First-principles data

We ran LDA on BaPt2S3 (P41212) (remark: doubtful: it includes the strain energy of another functional's geometry) and found that its E<sub>f</sub> is -1.1 eV per atom.
We ran PBE0@PBE on WMoS4 (P-6m2) and found that its calculated bandgap energy is 2.0 eV. Experiment gives WMoS4 (alloy, P63/mmc) a band gap of 1.4 eV (photoluminescence at ambient conditions).
When YSc<sub>4</sub>N<sub>5</sub> (C2/m) ((010) plane strained biaxially by -1.5%) is calculated with PBE, the strain energy E<sub>s</sub> is 7.753 meV atom⁻¹ and the mean in-plane stress (negative in compression) is -6.748 GPa.
We ran rev-vdW-DF2 on Pt<sub>2</sub>SSe<sub>3</sub> (P3m1) and found that its a is 3.734 Å, its cell length c is 9.887 Å, its density is 9.166 g cm⁻³ and its mean nearest-neighbour distance is 2.501 Å.
When MgCdB<sub>4</sub>C<sub>4</sub> (P2/m) is calculated with HSE06@PBE, the calculated min. direct gap is 1.748 eV.
We ran PBE+D3(BJ) on V3ZrSe6Te2 (Pm) (on the lattice of Hf3ZrSe6Te2) and found that its near-Fermi-level density of states (DOS, window half-width ≈ 0.4 eV) is 0.695 states/eV per atom, its spin polarisation in the vicinity of the Fermi level is 62.50 % and its maximum spin magnetic moment on a single atom is 1.523 Bohr magnetons.
We ran PBE on Ni<sub>4</sub>GeSi<sub>3</sub> (Pm) ((010) plane strained biaxially by -1.2%) and found that its mean atomic volume is 12 A^3/atom.
We ran GLLB-SC on wurtzite AlN (P6<sub>3</sub>mc) (uniaxially strained by +1.5% along [11-20]) and found that its calculated bandgap energy is 6.3 eV. Measurements on unstrained AlN (adamantine, P63mc) find a band gap of 6.2 eV (300 K).
We ran SevenNet-0 (machine-learned potential) on HfNbTi<sub>2</sub>O<sub>8</sub> (Cmm2) and found that its lowest optical-branch frequency at the BZ center (negative for an imaginary mode) is 74.60 cm^-1.
When AgSe (C2/c) is calculated with LDA, the near-Fermi-level density of states (DOS, window half-width ≈ 0.4 eV) is 0.408 states/eV per atom and the total-energy difference E − E_C2/c is 11.85 meV atom⁻¹.
When Pb<sub>2</sub>RuTaO<sub>6</sub> (Pmm2) is calculated with HSE03, the total magnetic moment per atom is 0.1 μB per atom.
We ran PBE on PbSbS<sub>2</sub>Br (C2/m) (uniaxially strained by +2% along [100]) and found that its calculated bandgap energy is 1.3 eV.
We ran PBEsol on ZnSc2O4 (Fd-3m) (remark: without LO-TO splitting) and found that its top zone-centre optical mode is 620 cm^-1.
When ZrTaN<sub>2</sub> (P-6m2) (uniaxially strained by -0.75% along [11-20]) is calculated with PBE, the mean atomic volume is 11 A^3/atom.
When 4H-SiC (initial structure: P63mc) is calculated with LDA (remark: doubtful: it includes the strain energy of another functional's geometry), the E<sub>f</sub> is -0.3 eV per atom. In experiments on it, the formation enthalpy is -66.6 kJ/mol (4H).
When FeAlF5 (Immm) (+2.25% uniaxial strain along [010]) is calculated with PBEsol, the mean atomic volume is 12 A^3/atom. Measurements on unstrained FeAlF5 (Immm) find a volume of 11.71 Å³/atom (diffraction).
We ran PBE on δ-MoC and found that its stiffness matrix element C44 is 118.4 GPa, its Poisson's ratio from the Hill-averaged bulk and shear moduli is 0.293, its isotropic aggregate V<sub>P</sub> is 7.975 km/s, its transverse acoustic velocity v<sub>T</sub> in polycrystalline form is 4.312 km/s and its elastic-constant Debye temperature T<sub>D</sub> is 656.7 K. As measured, MoC (hexagonal) has a Poisson's ratio of 0.204. As measured, MoC (phase not stated) has a Debye temperature of 620 K.
We ran SevenNet-0 (machine-learned potential) on Ce<sub>2</sub>YO<sub>3</sub> (P-3m1) and found that its stiffness matrix element C44 is 80.69 GPa, its Poisson's ratio from the Hill-averaged bulk and shear moduli is 0.338, its isotropic aggregate V<sub>P</sub> is 5.682 km/s, its transverse acoustic velocity v<sub>T</sub> in polycrystalline form is 2.810 km/s and its elastic-constant Debye temperature T<sub>D</sub> is 380.5 K.
When KNaTaNbO<sub>6</sub> (Pmmm) ((100) plane strained biaxially by -2.4%) is calculated with PBEsol, the a is 4.001 Å, the b-axis lattice constant is 5.475 Å, the cell length c is 5.477 Å, the density is 5.978 g cm⁻³, the mean nearest-neighbour distance is 2.108 Å and the shortest Ta–neighbor distance in the first coordination shell is 1.940 Å.
We ran PET-MAD-S 1.6 (machine-learned potential) on Sc<sub>2</sub>O<sub>3</sub> (R-3) (4 GPa) and found that its enthalpy relative to the R-3c phase is 83.57 meV atom⁻¹.
We ran vdW-DF-cx on SnSi2O6 (C2) and found that its calculated bandgap energy is 3.4 eV.
When CuAu-ordered GaAlN<sub>2</sub> is calculated with PBE, the lowest optical-branch frequency at the BZ center (negative for an imaginary mode) is 249.9 cm^-1, the mean electronic dielectric constant ε<sub>∞</sub> is 5.226, the static refractive index n(0) averaged over directions is 2.286 and the extraordinary minus ordinary refractive index is -0.007. As measured, Al0.5Ga0.5N (alloy, P63mc) has an electronic permittivity of 4.4 (film, in the basal plane, infrared ellipsometry).
We ran LDA on LiC (Immm) and found that its mean atomic volume is 11 A^3/atom. When it is measured, the volume is 11.99 Å³/atom (diffraction).
We ran PBE+D3(BJ) on α-LiAlO2 (R-3m) (-1% biaxial strain in the (0001) plane) and found that its mean atomic volume is 8 A^3/atom. As measured, unstrained LiAlO2 (P41212) has a volume of 10.43 Å³/atom (345 K, diffraction).